At the PBEsol level, CuBiW2O8 (space group P1) shows an average volume per atom of 13.3 Å3/atom. As measured, CuBiW2O8 (P1) has a volume of 13.12 Å³/atom (diffraction).
According to N12-SX, RbLi2BrCl2 (space group Immm) (under uniaxial strain of +1.6% in the [010] direction) (remark: doubtful) has an orientationally averaged effective hole mass (harmonic average) of 1.514 m0.
At the SOGGA11-X level, KNaLiCu3P2 (space group R3m) shows a calculated VBM–CBM gap of 2.86 eV.
According to r2SCAN, BaMg4GeSi2 (space group P4/mmm) has a calculated VBM–CBM gap of 0.00 eV.